Simulation summary

Within r2SCAN, orthorhombic Au1 Ga1 Mg1 (space group Pnma) is found to have a width of hyperbolic range of 0.00 eV and a mean interband ε2 from 800 to 2500 nm of 50. Within r2SCAN, cubic Al3 Hf1 Ru1 (space group Pm-3m) is found to have a mean Bader basin volume (Hf) of 15.5 Å³, a mean Bader basin volume (Ru) of 32.2 Å³ and a mean Bader basin volume (Al) of 10.9 Å³. tetragonal Mg2 Sn1 Ti1 (space group P4/mmm) was studied in r2SCAN, where its energy of formation equals -0.20 eV/atom. Within r2SCAN, orthorhombic In2 S4 Sr1 (space group Cmcm) is found to have an energy of formation of -1.24 eV/atom. rhombohedral H6 Na4 Ru1 (space group R-3c) was studied in r2SCAN, where its electrons per atom (filled shells, Ru 4d) equals 7.8, its band centre from the valence band top (filled shells, Ru 4d) equals -0.89 eV, its electrons per atom (filled shells, H 1s) equals 1.3 and its band centre from the valence band top (filled shells, H 1s) equals -3.05 eV. cubic Cu6 S8 W1 Zr1 (space group F-43m) was studied in r2SCAN, where its distance to the next valence band equals 0.00 eV. Pr3NbO4Cl6 (space group P63/m) was studied in r2SCAN, where its nearest neighbours (Nb–O) equals 1.88 Å, its nearest neighbours (Pr–O) equals 2.38 Å and its nearest neighbours (Pr–Cl) equals 2.92 Å. Within r2SCAN+rVV10, trigonal Cu1 Nb2 Se4 (space group P3m1) is found to have an elastic constant (C11) of 152 GPa, an elastic constant (C12) of 44.4 GPa, an elastic constant (C13) of 21.9 GPa, an elastic constant (C33) of 91.7 GPa, an elastic constant (C44) of 13.6 GPa and an elastic constant (C14) of -0.7 GPa. Within r2SCAN, tetragonal Cu1 Na1 O1 (space group I4/mmm) is found to have a bulk modulus of 52 GPa. rhombohedral Co8 Hf1 Nb3 (space group R3m) was studied in r2SCAN, where its volume equals 13.2 Å³/atom. Within r2SCAN, GaPO2S2 (space group C2) is found to have a field gradient Vzz (O) of 11.1 ×10²¹ V/m², a field gradient's asymmetry (O) of 0.32, a quadrupole coupling size (O) of 6.85 MHz, a highest NQR line (O) of 2.02 MHz, a field gradient Vzz (S) of -16.6 ×10²¹ V/m² and a field gradient's asymmetry (S) of 0.97. Within r2SCAN+U, Na4Fe3AlO8 (space group P1) is found to have a hole mass (at 12° from a) of 7.4 m_e, a hole mass (at 12° from the normal to the ac plane) of 9.3 m_e and a hole mass (at 2° from the normal to the ab plane) of 39 m_e. Within r2SCAN, 6H-Ba3ZnRu2O9 is found to have a bulk over shear modulus of 2.29, a longitudinal sound speed of 5.36 km/s, a transverse sound speed of 2.82 km/s, a mean sound speed of 3.15 km/s, a Debye temperature of 392 K and a minimum lattice thermal conductivity of 1.1 W/(m K). In the lab, it shows a Debye temperature of 390 K (polycrystal, calorimetric, heat capacity). Within r2SCAN+rVV10, tetragonal La5 Se4 Sn1 (space group I4/m) is found to have an interband ε2 (3 eV) of 5.5 and an interband ε2 (5 eV) of 7.7. tetragonal As3 Pd4 Sn1 Sr2 (space group P-4m2) was studied in r2SCAN, where its width of hyperbolic range equals 0.00 eV and its mean interband ε2 from 800 to 2500 nm equals 30. Within r2SCAN+U, monoclinic Ca1 O6 Sb1 W1 (space group C2/c) is found to have a mean spins with what they induce (W) of 1 μB.